First-principles data

In experiments on AlGaO3 (alloy, R-3c), the band gap is 6.45 eV (film, XPS energy-loss onset). At the TPSS level, beta-AlGaO3 shows a calculated largest spacing between adjacent energy levels near the Fermi level of 3.329 eV and a calculated energy gap between occupied and unoccupied states of 3.329 eV.
At the DFT-PBE level, spinel SnCd2O4 (remark: doubtful) shows a calculated largest spacing between adjacent energy levels near the Fermi level of 0.346 eV.
According to DFT (r2SCAN), a neutral Sc vacancy in Sc2H3P3O9 (P63/m) (34-atom cell) has a calculated largest spacing between adjacent energy levels near the Fermi level of 4.487 eV and a calculated energy gap between occupied and unoccupied states of 0.446 eV.
According to DFT (r2SCAN), the cadmium tin fluoride CdSnF6 (R-3, No. 148) (under +3% of biaxial strain in the (0001) plane) has a calculated largest spacing between adjacent energy levels near the Fermi level of 4.645 eV and a calculated energy gap between occupied and unoccupied states of 4.645 eV.
In experiments on undoped SiO2 (phase not stated), the band gap is 9.0 eV (indirect). At the DFT-PBEsol level, the point defect F_{O} (site 3 of 5) in SiO2 (C2, No. 5) (1 in 16) shows a calculated largest spacing between adjacent energy levels near the Fermi level of 3.468 eV and a calculated energy gap between occupied and unoccupied states of 0.000 eV.
At the DFT-PBEsol level, rhombohedral KNbO3 (R3m) shows a calculated largest spacing between adjacent energy levels near the Fermi level of 2.122 eV and a calculated energy gap between occupied and unoccupied states of 2.122 eV.
At the PBE0@PBE level, the point defect Se_{S} (site 3 of 6) in ordered Hg0.5Zn0.5S (Cm, No. 8) (1 in 18) shows a calculated largest spacing between adjacent energy levels near the Fermi level of 2.297 eV and a calculated energy gap between occupied and unoccupied states of 2.297 eV.
In the lab, undoped PbTe (Fm-3m) shows a band gap of 0.3 eV (approximate). According to DFT (LDA), the neutral point defect Li_{i} in altaite (PbTe) (32-atom cell) has a calculated largest spacing between adjacent energy levels near the Fermi level of 0.531 eV and a calculated energy gap between occupied and unoccupied states of 0.000 eV.
Experimentally, undoped YNbO4 (C2/c) has a band gap of 4.4 eV (transmittance). At the HSE06@PBE level, the neutral point defect v_{O} (next to 2 Nb, 3 O and 2 Y) in yttrium niobium oxide YNbO4 (P2_1, No. 4) (24-atom cell) shows a calculated largest spacing between adjacent energy levels near the Fermi level of 3.220 eV and a calculated energy gap between occupied and unoccupied states of 1.011 eV.
Measurements on Mg0.4Zn0.6O (alloy, wurtzite, P63mc) find an optical gap of 4.35 eV (film, 298 K, approximate, excitonic absorption edge, barrier layers, optical transmittance). According to DFT (r2SCAN), ordered Mg0.4Zn0.6O (Imm2, No. 44) has a calculated largest spacing between adjacent energy levels near the Fermi level of 2.119 eV and a calculated energy gap between occupied and unoccupied states of 2.119 eV.
When unstrained W0.5Mo0.5S2 (alloy, P63/mmc) is measured, the band gap is 1.4 eV (photoluminescence at ambient conditions). At the DFT (LDA) level, ordered W0.5Mo0.5S2 (P-6m2, No. 187) (under +2% of biaxial strain in the (0001) plane) shows a calculated largest spacing between adjacent energy levels near the Fermi level of 0.548 eV and a calculated energy gap between occupied and unoccupied states of 0.548 eV.
At the revPBE level, the neutral point defect v_{Al} in lithium aluminum bromide LiAlBr4 (Cmmm, No. 65) (48-atom cell) (remark: doubtful: the moment doesn't fit the electron count, so bands are partly filled on this k-mesh) shows a calculated largest spacing between adjacent energy levels near the Fermi level of 2.724 eV and a calculated energy gap between occupied and unoccupied states of 0.000 eV.
According to HSE03, Te substituting for I (site 1 of 5) in Pb3BrI5 (P3m1) (1 in 20) has a calculated largest spacing between adjacent energy levels near the Fermi level of 2.093 eV, a calculated energy gap between occupied and unoccupied states of 0.082 eV, a total magnetic moment per cell of 1 μ_B and a largest local spin magnetic moment μ_spin of 0.300 μ_B.
Experiment gives undoped AlCuSe2 (I-42d) a band gap of 2.67 eV (direct). At the DFT (r2SCAN) level, the point defect Te_{Se} in chalcopyrite AlCuSe2 (I-42d, No. 122) (1 in 16) shows a calculated largest spacing between adjacent energy levels near the Fermi level of 1.484 eV and a calculated energy gap between occupied and unoccupied states of 1.484 eV.
At the optB88-vdW level, N substituting for O (site 3 of 4) in ScInSi2O7 (C2) (1 in 21) shows a calculated largest spacing between adjacent energy levels near the Fermi level of 2.105 eV and a calculated energy gap between occupied and unoccupied states of 0.741 eV.
At the DFT-PBE level, the point defect Sb_{Pb} in PbLi2GeSe4 (I-4, No. 82) (1 in 4) shows a calculated largest spacing between adjacent energy levels near the Fermi level of 0.322 eV and a calculated energy gap between occupied and unoccupied states of 0.000 eV.
According to HSE06@PBE, the neutral point defect S_{Sn} (next to 3 S and 3 Se) in a sheet of PtSn2S3Se3 (27-atom cell) has a calculated largest spacing between adjacent energy levels near the Fermi level of 1.739 eV and a calculated energy gap between occupied and unoccupied states of 1.739 eV.
According to r2SCAN+rVV10, a neutral Li interstitial in GeSb2Se2Te2 (R3m) (28-atom cell) has a calculated largest spacing between adjacent energy levels near the Fermi level of 0.486 eV and a calculated energy gap between occupied and unoccupied states of 0.000 eV.
At the rSCAN level, the point defect Te_{As} (next to 2 Al and 2 In) in indium aluminum arsenide In2AlAs3 (I-4m2, No. 119) (16.7% Te) shows a calculated largest spacing between adjacent energy levels near the Fermi level of 0.391 eV and a calculated energy gap between occupied and unoccupied states of 0.000 eV.
At the DFT (LDA) level, the point defect I_{Te} (site 2 of 3) in ordered WSe0.5Te1.5 (P3m1, No. 156) (1 in 12) shows a calculated largest spacing between adjacent energy levels near the Fermi level of 0.460 eV and a calculated energy gap between occupied and unoccupied states of 0.000 eV.
According to DFT (LDA), ThSiO4 (I41/amd) has a calculated largest spacing between adjacent energy levels near the Fermi level of 4.912 eV and a calculated energy gap between occupied and unoccupied states of 4.912 eV.
When ZrO2 (P42/nmc) is measured, the band gap is 5.8 eV (tetragonal). At the DFT-PBE level, t-ZrO2 shows a calculated largest spacing between adjacent energy levels near the Fermi level of 3.974 eV and a calculated energy gap between occupied and unoccupied states of 3.974 eV.
According to hybrid DFT (HSE06), the point defect Fe_{Cd} (site 2 of 2) in silver cadmium aluminum telluride AgCd2AlTe4 (Amm2, No. 38) (25% Fe) has a calculated largest spacing between adjacent energy levels near the Fermi level of 1.104 eV, a calculated energy gap between occupied and unoccupied states of 1.104 eV, a total magnetic moment per cell of 4 μ_B and a largest local spin magnetic moment μ_spin of 3.542 μ_B.
In experiments on Mg0.2Zn0.8O (alloy, wurtzite, P63mc), the optical gap is 3.75 eV (film, 300 K, nominal composition, Mg fraction 0.1725 by EDX, Tauc plot of absorption). According to SCAN, the neutral point defect v_{Zn} (site 1 of 4) in ordered Mg0.2Zn0.8O (R3m, No. 160) (30-atom cell) has a calculated largest spacing between adjacent energy levels near the Fermi level of 1.400 eV and a calculated energy gap between occupied and unoccupied states of 0.000 eV.
In the lab, SbSeI (Pnma) shows a band gap of 1.61 eV (SbSI type). According to HSE06@PBE, SbSeI (Pnma) has a calculated largest spacing between adjacent energy levels near the Fermi level of 1.975 eV and a calculated energy gap between occupied and unoccupied states of 1.975 eV.
Experiment gives undoped Si3N4 (amorphous) a band gap of 5.0 eV (approximate value). At the PBEsol+D3(BJ) level, O substituting for N (site 2 of 2) in beta-Si3N4 (P63/m) (1 in 16) shows a calculated largest spacing between adjacent energy levels near the Fermi level of 3.527 eV and a calculated energy gap between occupied and unoccupied states of 0.000 eV.
When undoped K2PdCl4 (P4/mmm) is measured, the optical gap is 1.83 eV (single crystal, 8 K, optical absorption). According to HSE06@PBE, the point defect Sb_{Pd} in potassium palladium chloride K2PdCl4 (P4/mmm, No. 123) (1 in 4) has a calculated largest spacing between adjacent energy levels near the Fermi level of 1.585 eV, a calculated energy gap between occupied and unoccupied states of 1.533 eV, a total magnetic moment per cell of 1 μ_B and a largest local spin magnetic moment μ_spin of 0.297 μ_B.
At the DFT (LDA) level, ordered Cd0.5Zn0.5S (P3m1, No. 156) shows a calculated largest spacing between adjacent energy levels near the Fermi level of 1.117 eV and a calculated energy gap between occupied and unoccupied states of 1.117 eV.
According to AM05, the point defect Sb_{Se} in PbLi4Se2I2 (P4/mmm, No. 123) (25% Sb) has a calculated largest spacing between adjacent energy levels near the Fermi level of 0.479 eV and a calculated energy gap between occupied and unoccupied states of 0.259 eV.
According to DFT (r2SCAN), the neutral point defect v_{C} in Sc3C2F (P-3m1, No. 164) (24-atom cell) (remark: doubtful: the moment doesn't fit the electron count, so bands are partly filled on this k-mesh) has a calculated largest spacing between adjacent energy levels near the Fermi level of 0.380 eV and a calculated energy gap between occupied and unoccupied states of 0.000 eV.
According to PBEsol+D3, B-site Zn in RbMgBO<sub>3</sub> (P6<sub>3</sub>/mmc) (1/6 substitution) (remark: doubtful: the moment doesn't fit the electron count, so bands are partly filled on this k-mesh) has a calculated largest spacing between adjacent energy levels near the Fermi level of 3.629 eV and a calculated energy gap between occupied and unoccupied states of 0.000 eV.
At the DFT (r2SCAN) level, ordered Na0.25Li0.75H (Pm-3m, No. 221) shows a calculated largest spacing between adjacent energy levels near the Fermi level of 4.096 eV and a calculated energy gap between occupied and unoccupied states of 4.096 eV.